A (112̄0)-oriented surface of ordered Cd₀.₅Zn₀.₅Se (space group No. 156) (6.2 Å film) was studied in DFT-PBEsol, where its electron affinity equals 3.9 eV.

Within DFT-r2SCAN, a (112̄0)-oriented surface of ordered Mg₀.₅Zn₀.₅O (space group No. 156) (6.5 Å film) is found to have an electron affinity of 3.2 eV.

Within TPSS, a (112̄0)-oriented surface of ordered ZnS₀.₅Se₀.₅ (space group No. 160) (3.9 Å film) is found to have an electron affinity of 3.0 eV.

Within DFT-HSE06, a (112̄0)-oriented surface of Al₃PAs₂ (space group No. 156) (4.0 Å film) is found to have an electron affinity of 3.5 eV.

Within HSE06@PBE, a (100)-oriented surface of alpha-cristobalite SiO₂ (space group No. 96) (5.0 Å film) is found to have an electron affinity of 2.3 eV. Experiment gives SiO2 (amorphous) an electron affinity of 0.9 eV (298 K).

A sheet of W2Se3Te (space group Pmn21) (2 layers) was studied in HSE06@PBE (remark: doubtful), where its electron affinity equals 3.0 eV.

Within DFT-PBE, a slab cut parallel to the (112̄0) plane of GeTe (about 13 Å thick, with Cd for the outermost Ge) is found to have an electron affinity of 4.2 eV.

A (100)-oriented surface of HgLiTe (mercury lithium telluride) (space group No. 62) (7.8 Å film) was studied in DFT-PBE, where its electron affinity equals 3.5 eV.

The (11-20) surface of Cs2TiCl3Br3 (space group R3m) (7.4 Å film) was studied in DFT-PBEsol, where its electron affinity equals 4.6 eV.

An ultrathin sheet of BAs (space group No. 42) (4 layers) was studied in rVV10, where its electron affinity equals 4.4 eV.

Within DFT-PBEsol, the (11-20) surface of GaAl3O6 (space group R-3) (4.8 Å film) is found to have an electron affinity of 4.0 eV.

A (001)-oriented surface of CdO (cadmium oxide) (space group No. 136) (7.2 Å film) was studied in PBEsol+D3, where its electron affinity equals 5.0 eV.

A (112̄0)-oriented surface of ordered In₀.₅Ga₀.₅P₀.₅As₀.₅ (space group No. 156) (6.2 Å film) was studied in r2SCAN+D3(BJ), where its electron affinity equals 4.3 eV.

Within HSE06@PBE, a (010)-oriented surface of ordered In₀.₈Al₀.₂P₀.₆As₀.₄ (space group No. 8) (6.2 Å film) is found to have an electron affinity of 4.5 eV.

Within DFT-r2SCAN, a sheet of WS2 (space group P63/mmc) (2 layers) is found to have an electron affinity of 4.0 eV. In experiments on WS2 (R3m), the electron affinity is 3.62 eV (film, 1 layer, inverse photoemission with UPS).

Within r2SCAN+SOC, a slab cut parallel to the (001) plane of MgTe (magnesium telluride) (about 12 Å thick, with S for the outermost Te) is found to have an electron affinity of 3.2 eV.